First-principles data

compound & symmetry & theory & theoretical band gap [eV] & experimental value \\
\hline
triclinic CaLa7Bi7TeO32 & P1 & HSE06 & 2.46 & - \\
Sb(SeO3)F3 & P-3 & vdW-DF-cx & 3.06 & - \\
tetragonal MnAlSi & I4mm & HSE06 & 2.04 & - \\
InClF2 & C2221 & G0W0 with spin-orbit coupling & 5.71 & - \\
tetragonal Ba2SrTi2O7 & I4/mmm & HSE06 & 3.47 & - \\
orthorhombic Ca2SnO4 & Pbam & HSE06 & 4.53 & band gap 5.05 eV \\
HgSc2HfS6 & I41/amd & HSE06 & 1.47 & - \\
2H-BaMnO3 & P63/mmc & HSE06 & 3.94 & - \\
orthorhombic NaLiSn2N2 & Pmn2_1 & HSE06 & 1.75 & - \\
triclinic K8Ag8Mg8HfSn7O32 & P1 & r²SCAN+rVV10 & 2.00 & - \\
hexagonal In4Se3S & P6_3mc & HSE06 & 1.28 & - \\
monoclinic Tl2WO4 & C2 & HSE06 & 4.27 & - \\
rhombohedral KLi2Sr4Si2Cl3 & R-3m & HSEsol & 0.65 & - \\
AlTaO4 & Pbcn & HSE06 & 4.99 & - \\
orthorhombic Ta3Ir4Al2Sb3 & Fmm2 & DD-RSH-CAM with spin-orbit coupling & 0.98 & - \\
Cs2TiI6 double perovskite & - & HSE06 & 1.87 & optical gap 1.02 eV (powder, indirect optical onset) \\